Simulation summary

* ordered Al$_{0.5}$In$_{0.5}$N in R$\bar{3}$m, no. 166: TPSS volume 10.6 Å³ per atom
* Ag-Cu-Sn compound AgCu$_2$Sn in R3m, no. 160, external pressure of 4 GPa: PBEsol density of states within about 0.2 eV of the Fermi level 0.213 states/eV per atom
* AlTaO$_4$ (aluminum tantalum oxide) in C2/c, no. 15: HSE06@PBE theoretical band gap 5.25 eV
* LiNbO$_2$S in Cc, no. 9, biaxial ε$_∥$ = +0.75%, (001) plane: SevenNet-0 (machine-learned potential) energy relative to the unstrained cell 0.454 meV/atom, mean in-plane stress, positive in tension 0.701 GPa
* W-Ni-Al compound W$_3$Ni$_2$Al$_4$ in C222, no. 21, external pressure of 5 GPa: PBEsol volume 13.7 Å³ per atom
* InGaAl2N4 in Cm, No. 8, -1% biaxial strain in the (001) plane: PBE volume 12.1 Å³ per atom
* MoHfSe2Te2, two-dimensional (2D) nanosheet: WC density of states within about 0.2 eV of the Fermi level 0.619 states/eV per atom
* ZrTa$_3$Si$_4$ (zirconium tantalum silicide) in Pmm2, no. 25: PBEsol density of states within about 0.2 eV of the Fermi level 0.468 states/eV per atom
* B$_2$NSb in R3m, no. 160: PW91 theoretical band gap 0.00 eV
* Ti$_3$Mo$_3$Al$_2$C$_4$ (titanium molybdenum aluminum carbide) in P3m1, no. 156, biaxial ε$_∥$ = -2%, (10$\bar{1}$0) plane: PBE lattice constant c 18.32 Å, density 6.087 g/cm³, mean distance to the nearest neighbour 2.198 Å, shortest distance from Mo to its first shell of neighbours 2.086 Å, longest distance from Mo to its first shell of neighbours 2.218 Å, strain normal to the (10-10) plane 1.346 %
* Ru-Co-Ni-Al compound RuCoNiAl$_6$ in P$\bar{3}$m1, no. 164, P$\bar{3}$m1 site ordering, fraction of unlike pairs = 0%: PBEsol volume 15.3 Å³ per atom
* lonsdaleite Ge, biaxial ε$_∥$ = -2.4%, (10$\bar{1}$0) plane: SCAN volume 22.1 Å³ per atom; vs expt.: unstrained Ge (Fd-3m): volume = 22.63 Å³/atom (diffraction)
* HAlO$_2$, free-standing 2D crystal, +2.4% in-plane uniaxial strain perpendicular to the shortest lattice vector, other dimensions fixed: PBEsol theoretical smallest direct gap 4.405 eV
* ordered In$_{0.75}$Ga$_{0.25}$N in Pm, no. 6, [010] axis strained by +3%, remaining dimensions unchanged: GFN1-xTB (tight binding) energy relative to the unstrained cell 5.547 meV/atom, uniaxial stress, positive in tension 3.591 GPa
* KBSe2 in Cm, at 5 GPa: PBEsol density 4.132 g/cm³, mean distance to the nearest neighbour 2.168 Å, mean distance from the K site to its 7 nearest neighbours 3.136 Å
* Au-Pd-In-Sn compound Au$_2$PdInSn$_4$ in P2/m, no. 10, biaxial ε$_∥$ = +1.5%, (001) plane: LDA theoretical band gap 0.00 eV